Calculated properties

orthorhombic tridymite (SiO2) (C2221), -1% biaxial strain in the (001) plane by DFT (r2SCAN) → volume 14.6 Å³/atom [measured: unstrained SiO2 (C2221): volume = 15.08 Å³/atom (diffraction)]
In5N2PAs2 (Imm2, orthorhombic) by DFT-PBEsol → volume 21.7 Å³/atom
3R-copper indium oxide, +0.75% uniaxial strain parallel to [11-20] by hybrid DFT (HSE06) → volume 13.8 Å³/atom [measured: unstrained CuInO2 (R-3m): volume = 13.60 Å³/atom (diffraction)]
MoPt2Au (P4/mmm, tetragonal) by SevenNet-l3i5 (machine-learned potential) → volume 16.2 Å³/atom
CuAgGaAlO4 (I-4, tetragonal) by vdW-DF → volume 13.3 Å³/atom
ScAgSSe (Cm), -2% biaxial strain in the (010) plane by DFT-PBEsol → volume 19.4 Å³/atom
Rb3YI6 (R-3, rhombohedral) by DFT-PBEsol → volume 49.3 Å³/atom
InGaAl2Sb4 (P-4m2, tetragonal) by DFT (r2SCAN) → volume 30.7 Å³/atom
Nb3Cu (Cmmm) by DFT (r2SCAN) → volume 16.5 Å³/atom
VPd2 (Immm) by rev-vdW-DF2 → volume 14.3 Å³/atom [measured: volume = 14.18 Å³/atom (diffraction)]
Al4PAs3 (R3m), +2% biaxial strain in the (0001) plane by PET-OMAD-S (machine-learned potential) → volume 22.9 Å³/atom
Ag2CdSiSe4 (I-42m, tetragonal) by HSEsol → volume 24.9 Å³/atom
chalcopyrite magnesium germanium phosphide by DFT (r2SCAN) → volume 22.0 Å³/atom
Ta2Sn (I4/mmm, tetragonal) by mBEEF → volume 18.4 Å³/atom
SrRuP (P4/nmm, tetragonal), -0.8% biaxial strain parallel to (001) by DFT (r2SCAN) → volume 24.2 Å³/atom
Y2Mn4Sn3Si (Amm2, orthorhombic) by DFT-PBEsol (remark: not the ground state) → volume 18.6 Å³/atom
Pb2SnSTeSe (C2) by TM → volume 28.8 Å³/atom
MgSn5 (P-62m) by DFT (r2SCAN) → volume 25.9 Å³/atom
ordered Zr0.5Ti0.5Ni3 (Cmmm, orthorhombic) by DFT-PBEsol → volume 12.0 Å³/atom
sodium yttrium oxide (NaYO2) (P6_3/mmc, hexagonal), +2% uniaxial strain parallel to [11-20] by DFT-PBEsol → volume 14.0 Å³/atom [measured: unstrained NaYO2 (C2/c): volume = 13.62 Å³/atom (diffraction)]
Ba2Cu3AgO4 (C2/m, monoclinic) by MACE-MPA-0 (machine-learned potential) → volume 17.6 Å³/atom
BaRhSi3 (I4mm, tetragonal) by mBEEF → volume 19.1 Å³/atom
KInS (P2_1/m, monoclinic) by PET-OMat-S+D3(BJ) (machine-learned potential) → volume 29.6 Å³/atom
La3P2Se (C2/m) by r2SCAN+SOC → volume 28.0 Å³/atom
Ti3V3C2N4 (P3m1, trigonal) by optPBE-vdW → volume 9.4 Å³/atom
In5GaP5As (P3m1, trigonal), +1% biaxial strain parallel to (11-20) by PET-OMat-S (machine-learned potential) → volume 26.4 Å³/atom
Zr2Cu2GeSiAs2 (P-4m2, tetragonal) by PET-MAD-S 1.6 (machine-learned potential) → volume 16.5 Å³/atom
HfTaNbC2 (Imm2, orthorhombic), +1% biaxial strain parallel to (001) by MACE-MPA-0 (machine-learned potential) → volume 13.9 Å³/atom
Si7Ge (I-42m) by hybrid DFT (HSE06) → volume 20.3 Å³/atom
AgAl7 (Fmmm, orthorhombic) by r2SCAN+SOC → volume 16.2 Å³/atom
MnAl (Pm-3m) by DFT (r2SCAN) → volume 14.0 Å³/atom
CuPt-type PdAg by MS-B86bl → volume 16.0 Å³/atom